Simulation summary

Formula	Space group	System	measured	Theory	Remark	Result
C15 Be<sub>2</sub>Ta	-	under 9 GPa	Be2Ta (Fd-3m) at ambient pressure: density = 8.95 g/cm³ (given as specific gravity); Be2Ta (MgCu2 type, Fd-3m) at ambient pressure: a = 6.51 Å	r2SCAN	-	lattice constant a 6.405 Å; density 10.06 g/cm³; mean distance to the nearest neighbour 2.395 Å
ScGa2Al2N5	R3m	at 2.5 GPa	-	PBEsol	-	lattice constant a 3.174 Å; lattice constant c 39.23 Å; density 4.489 g/cm³; mean distance to the nearest neighbour 1.924 Å; shortest distance from N to its first shell of neighbours 1.883 Å; longest distance from N to its first shell of neighbours 2.109 Å
trigonal TaW<sub>3</sub>Mo<sub>2</sub>N<sub>6</sub>	P3m1	ε<sub>biax</sub> = -0.8% in the (0001) plane	-	r2SCAN	-	lattice constant a 2.856 Å; lattice constant c 17.35 Å; density 13.66 g/cm³; mean distance to the nearest neighbour 2.176 Å; shortest distance from Mo to its first shell of neighbours 2.201 Å; longest distance from Mo to its first shell of neighbours 2.237 Å
HfZrN2	P-6m2	-3% biaxial strain in the (11-20) plane	-	PBE	-	lattice constant a 3.115 Å; lattice constant c 5.305 Å; density 10.84 g/cm³; mean distance to the nearest neighbour 2.209 Å; shortest distance from Zr to its first shell of neighbours 2.228 Å; longest distance from Zr to its first shell of neighbours 2.281 Å
PbSn<sub>3</sub>O<sub>4</sub>	-	two-dimensional structure	-	PBE	-	lattice constant a 4.103 Å; lattice constant b 7.360 Å; mean distance to the nearest neighbour 2.227 Å; height between the outermost atoms 2.412 Å
monoclinic Ca<sub>2</sub>FeSbO<sub>6</sub>	P2<sub>1</sub>/m	ε<sub>biax</sub> = +1.5% in the (100) plane	-	PBE	not the ground state	lattice constant a 5.439 Å; lattice constant b 7.885 Å; lattice constant c 5.752 Å; density 4.763 g/cm³; mean distance to the nearest neighbour 2.083 Å; shortest distance from Sb to its first shell of neighbours 1.997 Å
ZnWO4	P2/c	+2% uniaxial strain along [010]	ZnWO4 (P2/c): a = 4.698, b = 5.722, c = 4.928 Å (powder XRD, on the paper's own axes); unstrained ZnWO4 (sanmartinite (wolframite type), P2/c): density = 7.872 g/cm³ (298 K, X-ray density, X-ray diffraction)	PBE	-	lattice constant a 4.719 Å; lattice constant b 5.935 Å; lattice constant c 4.949 Å; density 7.506 g/cm³; mean distance to the nearest neighbour 1.892 Å; shortest distance from Zn to its first shell of neighbours 2.064 Å
tetragonal Cu<sub>4</sub>O<sub>3</sub>	I4<sub>1</sub>/amd	ε<sub>biax</sub> = -1.5% in the (001) plane	unstrained Cu4O3 (paramelaconite, I41/amd): a = 5.837, c = 9.932 Å; unstrained Cu4O3 (paramelaconite, tetragonal, I41/amd): density = 6.04 g/cm³	PBE	-	lattice constant a 5.853 Å; lattice constant c 10.01 Å; density 5.855 g/cm³; mean distance to the nearest neighbour 1.882 Å; shortest distance from Cu to its first shell of neighbours 1.849 Å; longest distance from Cu to its first shell of neighbours 2.005 Å
orthorhombic CoNi<sub>2</sub>B<sub>3</sub>	Amm2	ε<sub>biax</sub> = +2% in the (001) plane	-	PBE	-	lattice constant a 9.143 Å; lattice constant b 2.989 Å; lattice constant c 7.190 Å; density 7.056 g/cm³; mean distance to the nearest neighbour 1.936 Å; shortest distance from Co to its first shell of neighbours 2.081 Å
trigonal MgCdZn<sub>2</sub>O<sub>4</sub>	P3m1	ε<sub>biax</sub> = -1.5% in the (0001) plane	-	PBEsol	-	lattice constant a 3.266 Å; lattice constant c 10.98 Å; density 5.427 g/cm³; mean distance to the nearest neighbour 1.984 Å; shortest distance from Mg to its first shell of neighbours 1.967 Å; longest distance from Mg to its first shell of neighbours 1.978 Å
orthorhombic WPt	Pmma	ε<sub>biax</sub> = -3% in the (100) plane	-	r2SCAN	-	lattice constant a 4.570 Å; lattice constant b 2.659 Å; lattice constant c 4.825 Å; density 21.46 g/cm³; mean distance to the nearest neighbour 2.659 Å; shortest distance from Pt to its first shell of neighbours 2.659 Å
cubic TiTaRuCu	F-43m	-	-	PBE	-	lattice constant a 6.246 Å; density 10.72 g/cm³; mean distance to the nearest neighbour 2.705 Å; shortest distance from Cu to its first shell of neighbours 2.705 Å; longest distance from Cu to its first shell of neighbours 2.705 Å
Hf2WTiO8	C2/m	-0.8% biaxial strain in the (010) plane	-	PBE	-	lattice constant a 9.562 Å; lattice constant b 6.273 Å; lattice constant c 4.762 Å; density 8.335 g/cm³; mean distance to the nearest neighbour 2.012 Å; shortest distance from Hf to its first shell of neighbours 2.069 Å
orthorhombic PbZrO<sub>3</sub>	Amm2	-	a = 4.134, b = 5.89, c = 5.897 Å (diffraction, on the paper's own axes); PbZrO3 (Pbam): density = 8.3 g/cm³	PBE	-	lattice constant a 4.165 Å; lattice constant b 5.926 Å; lattice constant c 6.080 Å; density 7.666 g/cm³; mean distance to the nearest neighbour 2.113 Å; shortest distance from Pb to another atom 2.381 Å
monoclinic In<sub>3</sub>Ag<sub>5</sub>S<sub>4</sub>	Cm	under 1 GPa	-	PBEsol	-	lattice constant a 8.405 Å; lattice constant b 7.004 Å; lattice constant c 10.14 Å; density 5.797 g/cm³; mean distance to the nearest neighbour 2.431 Å; shortest distance from S to its first shell of neighbours 2.342 Å
CsBaSb4	Pm	+1% biaxial strain in the (100) plane	-	PBE	-	lattice constant a 5.440 Å; lattice constant b 4.359 Å; lattice constant c 10.70 Å; density 5.035 g/cm³; mean distance to the nearest neighbour 3.183 Å; shortest distance from Ba to its first shell of neighbours 3.509 Å